First-principles data

## Bi₂Tl (Cmmm, #65)
DFT-PBEsol results
V/N: 30.6 Å³/atom

## 3R-cuprous ferrite
r²SCAN+U results
magnetization M: 0.00 μ_B/atom
experimental value: saturation moment per atom 1.25 μB (delafossite, rhombohedral, powder, in a saturating field, 8 K, pulsed-field magnetization)